- cadmium hafnate (space group #8): DFT (PBE) density 8.727 g/cm³, average distance from each atom to its closest neighbor 2.112 angstrom, a-axis length 13.88 angstrom, cell length b 3.305 angstrom, c-axis length 5.621 angstrom, lattice parameter β (conventional cell) 90.26 degrees
- CsO (space group P-62m): DFT (PBEsol) density 5.092 g/cm³, average distance from each atom to its closest neighbor 2.187 angstrom, a-axis length 7.699 angstrom, c-axis length 5.675 angstrom, average distance from the Cs site to its 6 nearest neighbors 3.016 angstrom [measured: CsO (Immm): density = 4.74 g/cm³ (powder, X-ray density)]
- vanadium dioxide (space group #141): DFT (PBEsol) density 4.279 g/cm³, average distance from each atom to its closest neighbor 1.910 angstrom, a-axis length 3.749 angstrom, c-axis length 9.161 angstrom, average distance from the V site to its 6 nearest neighbors 1.915 angstrom [measured: VO2 (monoclinic, P21/c): density = 4.65 g/cm³ (X-ray density)]
- pentlandite nonacobalt octasulfide, +2% (001) biaxial strain: r2SCAN meta-GGA density 5.553 g/cm³, average distance from each atom to its closest neighbor 2.140 angstrom, shortest S–X distance (X in the first shell) 2.100 angstrom, longest S–neighbour distance in the first coordination sphere 2.398 angstrom, lattice strain perpendicular to the (001) planes -1.366 % [measured: unstrained Co9S8 (cobalt pentlandite, Fm-3m): density = 5.22 g/cm³ (from X-ray cell, natural mineral)]
- NiCuAl (space group #47): DFT (PBEsol) density 5.854 g/cm³, average distance from each atom to its closest neighbor 2.363 angstrom, a-axis length 2.623 angstrom, cell length b 3.999 angstrom, c-axis length 12.10 angstrom, average distance from the Ni site to its 10 nearest neighbors 2.525 angstrom
- La2Pd2Bi (space group P4/mbm): DFT (PBEsol) density 9.486 g/cm³, average distance from each atom to its closest neighbor 2.912 angstrom, a-axis length 7.905 angstrom, c-axis length 3.920 angstrom, average distance from the Bi site to its 14 nearest neighbors 3.459 angstrom
- ZrPtS2Se2 (space group #156): PBE+D3(BJ) density 6.529 g/cm³, average distance from each atom to its closest neighbor 2.520 angstrom, a-axis length 3.660 angstrom, c-axis length 22.29 angstrom, average distance from the Zr site to its 6 nearest neighbors 2.614 angstrom
- Ir2Si (space group #194): DFT (PBE) density 16.41 g/cm³, average distance from each atom to its closest neighbor 2.528 angstrom, a-axis length 4.185 angstrom, c-axis length 5.503 angstrom, average first-shell bond length around the Ir site 2.713 angstrom [measured: Ir2Si (Pnma): density = 17.066 g/cm³ (X-ray)]
- tetragonal Ruddlesden-Popper Sr3Hf2O7: DFT (PBE) density 6.775 g/cm³, average distance from each atom to its closest neighbor 2.200 angstrom, a-axis length 4.130 angstrom, c-axis length 21.03 angstrom, average distance from the Hf site to its 6 nearest neighbors 2.072 angstrom
- RhAuBi4 (space group #97): DFT (PBEsol) density 12.98 g/cm³, average distance from each atom to its closest neighbor 2.980 angstrom, a-axis length 7.068 angstrom, c-axis length 5.815 angstrom, average distance from the Bi site to its 15 nearest neighbors 3.461 angstrom
- rock-salt HfN (space group Fm-3m), -2% uniaxial strain along [001]: DFT (PBE) density 13.89 g/cm³, average distance from each atom to its closest neighbor 2.222 angstrom, shortest Hf–X distance (X in the first shell) 2.222 angstrom, longest Hf–neighbour distance in the first coordination sphere 2.275 angstrom, average strain perpendicular to the loading direction 0.358 % [measured: unstrained HfN (fcc, Fm-3m): density = 13.84 g/cm³ (theoretical density)]
- ordered Na0.5Li0.5S (space group #156): DFT (PBEsol) density 2.045 g/cm³, average distance from each atom to its closest neighbor 2.436 angstrom, a-axis length 4.182 angstrom, c-axis length 20.16 angstrom
- pyrite-type HInO2, relaxed from P213: DFT-LDA density 6.680 g/cm³, average distance from each atom to its closest neighbor 1.450 angstrom, a-axis length 5.278 angstrom, smallest separation between any indium atom and another atom 2.178 angstrom [measured: a = 5.315 Å (powder, X-ray diffraction); HInO2 (Pmn21): density = 6.25 g/cm³ (X-ray density)]
- Cu2ScAlO4 (space group #164): DFT (PBE) density 4.688 g/cm³, average distance from each atom to its closest neighbor 1.902 angstrom, a-axis length 3.061 angstrom, c-axis length 11.48 angstrom, average distance from the Sc site to its 6 nearest neighbors 2.079 angstrom
- rock-salt PbTe (space group Fm-3m), -2.4% uniaxial strain along [001]: DFT (PBEsol) density 8.560 g/cm³, average distance from each atom to its closest neighbor 3.138 angstrom, shortest Pb–X distance (X in the first shell) 3.138 angstrom, longest Pb–neighbour distance in the first coordination sphere 3.217 angstrom, average strain perpendicular to the loading direction 0.073 % [measured: unstrained PbTe (cubic, Fm-3m): density = 8.2459 g/cm³]
- ScLuO3 (space group R-3c): DFT (PBE) density 6.627 g/cm³, average distance from each atom to its closest neighbor 2.024 angstrom, a-axis length 5.646 angstrom, c-axis length 14.59 angstrom, average distance from the Sc site to its 3 nearest neighbors 1.980 angstrom
- RhCuAl4 (space group P4/mmm): DFT (PBE) density 4.517 g/cm³, average distance from each atom to its closest neighbor 2.545 angstrom, a-axis length 4.288 angstrom, c-axis length 5.487 angstrom, average distance from the Rh site to its 10 nearest neighbors 2.584 angstrom
- ordered ZnS0.5Te0.5 (space group #115): DFT (PBE) density 4.917 g/cm³, average distance from each atom to its closest neighbor 2.470 angstrom, a-axis length 4.118 angstrom, c-axis length 5.784 angstrom, average distance from the Zn site to its 4 nearest neighbors 2.520 angstrom
- ordered In0.4Ga0.2Al0.4P (space group #8): DFT (PBE) density 3.687 g/cm³, average distance from each atom to its closest neighbor 2.420 angstrom, a-axis length 20.86 angstrom, cell length b 4.012 angstrom, c-axis length 5.685 angstrom, lattice parameter β (conventional cell) 105.8 degrees
- AlB5P6 (space group #187): PBE+D3(BJ) density 2.182 g/cm³, average distance from each atom to its closest neighbor 1.938 angstrom, a-axis length 3.358 angstrom, c-axis length 20.81 angstrom, average distance from the P site to its 3 nearest neighbors 1.938 angstrom
- WTa (space group #11): DFT (PBEsol) density 18.32 g/cm³, average distance from each atom to its closest neighbor 2.754 angstrom, a-axis length 2.794 angstrom, cell length b 4.531 angstrom, c-axis length 5.311 angstrom, lattice parameter β (conventional cell) 100.5 degrees
- ordered W0.5Mo0.5Se2 (space group #187): rev-vdW-DF2 density 7.980 g/cm³, average distance from each atom to its closest neighbor 2.535 angstrom, a-axis length 3.301 angstrom, c-axis length 13.14 angstrom, average distance from the Se site to its 3 nearest neighbors 2.535 angstrom
- Ba2RuNbO6 (space group #225): DFT (PBE) density 6.907 g/cm³, average distance from each atom to its closest neighbor 2.194 angstrom, a-axis length 8.158 angstrom, average distance from the Ba site to its 12 nearest neighbors 2.885 angstrom
- HfTiNbN3 (space group #164), ordering with P-3m1 symmetry, 33% of pairs unlike: r2SCAN meta-GGA density 9.417 g/cm³, average distance from each atom to its closest neighbor 2.183 angstrom, a-axis length 3.103 angstrom, c-axis length 15.28 angstrom